DFT results

When L12 Mn3Ge (space group #221) (+1% equibiaxial strain in (001)) is calculated with LAK, the D(E) averaged from about 0.2 eV below to about 0.2 eV above EF is 0.957 states/eV per atom, the mean Fermi velocity ⟨vF⟩ is 3.772 10⁵ m/s, the degree of spin polarisation around EF is -61.81 %, the largest single-site spin moment (m_max) is 3.933 μ_B, the strain energy per atom is 0.319 meV atom⁻¹ and the average in-plane stress (tensile positive) is 0.398 GPa. Measurements on unstrained Mn3Ge (Pm-3m) find an ordered moment of 0.87 μB (powder, for Mn, saturation magnetisation per Mn).
When Na2In2OSe3 (space group C2) is calculated with PBEsol, the conduction-band effective mass is 0.20 m₀.
When Mg2SeS (space group #129) ((2+2) SL) is calculated with MS-PBEl, the V/N is 19.4 Å³ per atom.
When BaCaSn2O6 (space group #44) is calculated with rigid-ion Morse (force field), the V/N is 13.4 Å³ per atom.
We ran r²SCAN+D3(BJ)-ATM on In2Ga3P4Sb (space group #160) (+0.8% equibiaxial strain in (0001)) and found that its V/N is 24.1 Å³ per atom.
We ran PBEsol on ScInAl2N4 (space group C2/m) (at 6 GPa) (remark: without LO-TO splitting) and found that its highest phonon wavenumber at q = 0 (without LO–TO splitting) is 674 cm⁻¹.
When TaAlCo4 (space group #216) is calculated with TM, the D(E) averaged from about 0.2 eV below to about 0.2 eV above EF is 1.234 states/eV per atom.
We ran r2SCAN on HgScAu2Si2 (space group #38) and found that its D(E) averaged from about 0.4 eV below to about 0.4 eV above EF is 0.274 states/eV per atom.
We ran PBEsol on HfTaWMo (space group #35) (at the lattice parameters of TiTaWMo) and found that its D(E) averaged from about 0.2 eV below to about 0.2 eV above EF is 0.905 states/eV per atom, its mean Fermi velocity ⟨vF⟩ is 4.697 10⁵ m/s, its direction-averaged ωp is 7.413 eV and its mean ρ0 × λ over crystal directions is 6.208 10⁻¹⁶ Ω m².
We ran PBEsol on AgZnAsO4 (space group #82) and found that its conduction-band effective mass is 0.33 m₀.
We ran rSCAN on β-MoGe2 (space group #139) and found that its D(E) averaged from about 0.2 eV below to about 0.2 eV above EF is 0.160 states/eV per atom and its mean Fermi velocity ⟨vF⟩ is 4.151 10⁵ m/s.
When AgAl3As2Te2 (space group #115) is calculated with PET-OMAD-S (machine-learned potential), the second-order elastic constant C44 is 26.36 GPa, the ν (Hill average) is 0.323, the longitudinal wave speed cL in a polycrystal is 4.313 km s⁻¹, the transverse sound velocity vt of the polycrystalline aggregate is 2.205 km s⁻¹ and the elastic-constant Debye temperature TD is 247.5 K.
When CaAuAg (space group #74) is calculated with r²SCAN+rVV10, the D(E) averaged from about 0.2 eV below to about 0.2 eV above EF is 0.557 states/eV per atom.
When cristobalite-type AlPO4 (space group I-4) (+2.25% uniaxial strain along [100]) is calculated with r2SCAN, the V/N is 15.9 Å³ per atom. In experiments on unstrained AlPO4 (P3221), the volume is 12.88 Å³/atom (298 K, diffraction).
When Hf2ZrS3Se3 (space group #156) (pressure: 2 GPa) is calculated with r²SCAN+D3(BJ) (remark: without LO-TO splitting), the highest phonon wavenumber at q = 0 (without LO–TO splitting) is 338 cm⁻¹.
We ran PBEsol on Co3Si (space group #221) (+0.75% equibiaxial strain in (111)) and found that its V/N is 10.3 Å³ per atom.
We ran HSE12 on V2Pt3Pd (space group #25) and found that its V/N is 14.1 Å³ per atom.
When ZrNb (space group #221) is calculated with PBEsol, the V/N is 19.5 Å³ per atom.
When Ge2SeTe (space group #160) is calculated with rev-vdW-DF2, the E_form is -0.13 eV/atom.
When Nb2Pd (space group #140) is calculated with r²SCAN+D3(BJ)-ATM, the computed E_gap is 0.00 eV.
When Cd6Se3STe2 (space group #5) is calculated with BEEF-vdW, the conduction-band effective mass is 0.05 m₀.
When MoAlSi (space group #153) is calculated with r2SCAN, the e-ph resistivity at 300 K (I ∥ ab) is 69.59 μΩ·cm, the phonon-limited resistivity along the c axis at 300 K is 28.56 μΩ·cm, the EPC constant λ is 0.401 and the mean free path of electrons at 300 K is 4.339 nm.
We ran r2SCAN on BaCaBeN2 (space group Cmcm) and found that its V/N is 17.6 Å³ per atom.
When Nb4C2SeSTe2 (space group #8) is calculated with rVV10, the E_form is -0.68 eV/atom.